{"compound": "diarsenic triselenide", "space_group": "C2/m, monoclinic", "method": "r2SCAN+D3(BJ)", "calculated band gap [eV]": 0.79, "observed": "As2Se3 (amorphous): optical gap 1.8 eV (approximate)"}
{"compound": "zinc tungsten oxide", "space_group": "C2/c, monoclinic", "system": "ultrathin sheet, number of layers: 1", "method": "r2SCAN0", "calculated band gap [eV]": 6.05}
{"compound": "SrCaPBr", "system": "(110) film, about 9 Å thick (on the ordered crystal's own axes), with Cd for the outermost Ca", "method": "PBEsol", "calculated band gap [eV]": 0.00}
{"compound": "Cl2 K1 Rb1", "space_group": "R-3m, rhombohedral", "method": "PBE0@PBE", "calculated band gap [eV]": 7.21}
{"compound": "lanthanum orthotantalate", "space_group": "C2/c, monoclinic", "system": "(010) surface plane, 5.7 Å thick layer", "method": "PBE0@PBE", "remark": "doubtful", "calculated band gap [eV]": 7.56}
{"compound": "NbMoO4", "system": "sheet", "method": "HSE06", "calculated band gap [eV]": 0.00}
{"compound": "germanium(IV) selenide", "space_group": "I-42d, tetragonal", "system": "(110) surface plane, 8.5 Å thick layer", "method": "HSE06", "calculated band gap [eV]": 2.42, "observed": "bulk GeSe2 (P21/c): band gap 2.74 eV (at an unstated temperature)"}
{"compound": "Se2 Sn3 Te4", "system": "ultrathin sheet", "method": "revPBE", "remark": "doubtful: the gap is so narrow that the bands may be crossed or inverted", "calculated band gap [eV]": 0.13}
{"compound": "O4 Ti1 V1", "space_group": "Pnc2, orthorhombic", "method": "PBEsol", "calculated band gap [eV]": 0.00}
{"compound": "tin(IV) oxide", "space_group": "P3221, trigonal", "method": "r2SCAN", "calculated band gap [eV]": 2.38, "observed": "SnO2 (tetragonal): band gap 3.6 eV (bulk value)"}
{"compound": "monoclinic GaAlO3", "system": "(100) surface plane, 11.8 Å thick layer", "method": "PBEsol", "calculated band gap [eV]": 3.24, "observed": "GaAlO3 (alloy, R-3c): band gap 6.45 eV (film, XPS energy-loss onset)"}
{"compound": "Co2 Fe1", "system": "(0001) surface slab, approx. thickness: 12 Å, orientation: {111} (parent cubic basis)", "method": "LDA", "calculated band gap [eV]": 0.00}
{"compound": "3C-carborundum", "method": "r2SCAN+rVV10", "calculated band gap [eV]": 1.69, "observed": "band gap 2.4 eV (3C, 300 K)"}
{"compound": "Al1 As1 B2 P2", "space_group": "P3m1, trigonal", "system": "(11-20) surface plane, 5.2 Å thick layer", "method": "PBE", "calculated band gap [eV]": 0.00}
{"compound": "rock-salt stannous selenide", "space_group": "Fm-3m, cubic", "system": "(001) surface plane, 6.0 Å thick layer", "method": "HSE06", "calculated band gap [eV]": 1.14, "observed": "bulk SnSe (Pnma): band gap 0.9 eV (approximate)"}
{"compound": "In3 O6 Sc1", "space_group": "R3, rhombohedral", "method": "HSE06", "calculated band gap [eV]": 3.73}
{"compound": "Hf6ZrTiN8", "space_group": "Cm", "method": "PBE", "calculated band gap [eV]": 0.00}
{"compound": "magnesium silicon nitride", "space_group": "R3m, rhombohedral", "system": "(11-20) surface plane, 4.6 Å thick layer", "method": "PBE", "calculated band gap [eV]": 1.24, "observed": "bulk MgSiN2 (wurtzite-type superstructure, orthorhombic, Pna21): band gap 5.6 eV (powder, X-ray absorption and emission spectroscopy)"}
{"compound": "boron monophosphide", "system": "ultrathin sheet", "method": "PBE", "calculated band gap [eV]": 0.92}
{"compound": "molybdenum tetraboride", "space_group": "Immm, orthorhombic", "method": "rev-vdW-DF2", "calculated band gap [eV]": 0.00}
{"compound": "Al3 Ga1 O6", "space_group": "R3, rhombohedral", "method": "HSE06", "calculated band gap [eV]": 6.73, "observed": "Al3 Ga1 O6 (alloy, R-3c): band gap 7.88 eV (film, XPS energy-loss onset)"}
{"compound": "InAs", "system": "(110) film, about 9 Å thick, with N for the outermost As", "method": "HSEsol", "calculated band gap [eV]": 0.18}
{"compound": "GaSe", "system": "sheet", "method": "GLLB-SC", "calculated band gap [eV]": 2.95}
{"compound": "Al1 Ga2 N3", "space_group": "P3m1, trigonal", "system": "(11-20) surface plane, 8.0 Å thick layer", "method": "RPBE", "calculated band gap [eV]": 1.64, "observed": "Al1 Ga2 N3 (alloy, P63mc): band gap 4.09 eV (film, photoluminescence peak)"}